| Compound | Space group | System | lab value | Method | Remark | Result |
|---|---|---|---|---|---|---|
| TaS2 | Cmcm | - | TaS2 (Fmm2): volume = 35.06 Å³/atom (diffraction) | r²SCAN+D3(BJ) | - | cell volume per atom 19.2 Å³/atom |
| monoclinic CdAg2GeSe2Te2 | C2, monoclinic | copper-on-silver substitution, 1 in every 8 substituted | - | PBEsol | doubtful: the k-points may have missed a band edge, or a crossing of bands | calculated gap between the highest occupied and lowest unoccupied levels 0.046 eV |
| tetragonal GaFe5Ti4(101) surface | P4/mmm, tetragonal | 11.4 Å thick | - | r2SCAN | doubtful | workfunction 3.82 eV |
| Pt2W | - | (010)-oriented slab, roughly 8 Å in thickness, outermost Pt sites occupied by Ir | - | HSE06 | - | N(E) within ~0.2 eV of EF 0.857 states/eV per atom |
| tetragonal NiPt2Fe | P4/mmm, tetragonal | tungsten-on-nickel substitution, 1 in every 8 substituted | - | PBEsol | - | substitution energy E_sub -0.13 eV |
| BeTi | Pm-3m | neutral Be vacancy, 64-atom cell, Be-rich | - | BEEF-vdW | - | energy of formation 1.67 eV |
| NbHf3VC5 | - | (010)-oriented slab, ~9 Å thick, indexed on the ordered crystal's axes, outermost Nb replaced by W | - | r2SCAN | - | N(E) within ~0.2 eV of EF 0.275 states/eV per atom |
| 4H-lead iodide | - | 2D sheet, 1L | - | r²SCAN+D3(BJ) | - | IP 6.64 eV |
| In4AlP4As | I-4m2 | (100) surface, 4.1 Å film | - | PBEsol | - | E_surf 0.59 J/m2 |
| trigonal Al3InN2As2(11-20) surface | P3m1, trigonal | 9.1 Å thick | - | PBEsol | - | calculated band gap 0.18 eV |
| cubic IrPTe(001) surface | P2_13, cubic | 15.1 Å thick | - | HISS | - | IP 5.53 eV |
| monoclinic In2Cu9Sc | C2/m, monoclinic | - | - | r2SCAN | - | lattice parameter along the a axis 8.534 angstrom; lattice parameter b 4.926 angstrom; unit-cell parameter c 8.524 angstrom |
| Ti3IrCo2 | P-3m1 | - | - | SevenNet-0 (machine-learned potential) | - | cell volume per atom 14.0 Å³/atom |
| orthorhombic AuFe3O | Cmcm, orthorhombic | sulfur-on-oxygen substitution, 1 in every 6 substituted | - | r²SCAN+rVV10 | doubtful: it includes the strain energy of another functional's geometry | substitution energy E_sub 2.51 eV |
| hexagonal Al5Mn(10-10) surface | P-62m, hexagonal | 4.0 Å thick | - | r2SCAN | - | nearest-neighbor distance averaged over all atoms 2.659 angstrom; z_max − z_min of the slab's atomic positions 2.789 angstrom; smallest interatomic separation 2.633 angstrom |
| orthorhombic HgAg2SI2(100) surface | Cmc2_1, orthorhombic | 20.3 Å thick | - | r2SCAN | - | IP 6.11 eV |
| tetragonal GaAgPd2(110) surface | P4/mmm, tetragonal | 6.2 Å thick | - | r2SCAN | - | calculated band gap 0.00 eV |
| monoclinic Mo2TiHfN2 | Pm, monoclinic | neutral hafnium interstitial, 24-atom simulation cell | - | r2SCAN | doubtful: the average over energy may be far from the value at the Fermi level itself, and can even change the other way | N(E) within ~0.4 eV of EF 0.462 states/eV per atom |
| monoclinic Zn6Au2Ir | C2/m, monoclinic | - | - | LDA | doubtful: it includes the strain energy of another functional's geometry | formation energy from the elements -0.25 eV per atom |
| Cu2ZnSiS4 | Pmn21 | Bi substituting for Zn, 1 in 4 | - | r²SCAN+D4 | - | total magnetization of the cell 1 μB; maximum site-projected spin moment 0.295 μB |
| monoclinic AlGa3Cu4O8 | P2/m, monoclinic | - | - | r²SCAN+D3(BJ) | - | calculated width of the largest electronic gap close to EF 1.581 eV; calculated gap between the highest occupied and lowest unoccupied levels 1.581 eV |
| Nb2TaMo | Fm-3m | - | - | PBEsol | - | calculated band gap 0.00 eV |
| orthorhombic magnesium sulfide | Pmmn, orthorhombic | bismuth-on-magnesium substitution (site 2 of 2), 1 in every 24 substituted | - | r²SCAN+D4 | - | calculated gap between the highest occupied and lowest unoccupied levels 0.974 eV |
| hexagonal RuY3Mg7 | P6_3/mmc, hexagonal | - | - | AM05 | - | N(E) within ~0.4 eV of EF 0.656 states/eV per atom |
| CoPSe | Pca21 | As substituting for P, 1 in 8 | - | PBEsol | - | calculated width of the largest electronic gap close to EF 0.735 eV; calculated gap between the highest occupied and lowest unoccupied levels 0.735 eV |
| ZnVO3 | Cmcm | (010) surface, 20.3 Å film | - | PET-OMat-S (machine-learned potential) | - | E_surf 0.66 J/m2 |
| tetragonal barium cuprate | P4/mmm, tetragonal | neutral oxygen vacancy, 32-atom simulation cell | - | HSE06 | - | N(E) within ~0.4 eV of EF 0.148 states/eV per atom |
| trigonal HgGeS(11-20) surface | P3m1, trigonal | 10.7 Å thick | - | HSE06 | - | calculated band gap 1.41 eV |
| trigonal HgCdRbCsSb2 | P3m1, trigonal | gallium-on-mercury substitution, 1 in every 4 substituted | - | r²SCAN+D3(BJ)-ATM | doubtful: the moment doesn't fit the electron count, so bands are partly filled on this k-mesh | total magnetization of the cell 0.778 μB; maximum site-projected spin moment 0.144 μB |
| monoclinic Al3GaIn3P7 | Cm, monoclinic | neutral phosphorus vacancy (site 7 of 7), 42-site supercell, all Δμ = 0 relative to the elemental phases | - | SOGGA | doubtful: it includes the strain energy of another functional's geometry | energy of formation 2.18 eV |
| tetragonal Fe2NbTi3(110) surface | P4/mmm, tetragonal | 6.2 Å thick | - | HSE06 | - | workfunction 4.26 eV |
| rhombohedral Zn3Ni2Ti2(0001) surface | R-3m, rhombohedral | 12.4 Å thick | - | PBEsol | - | workfunction 4.39 eV |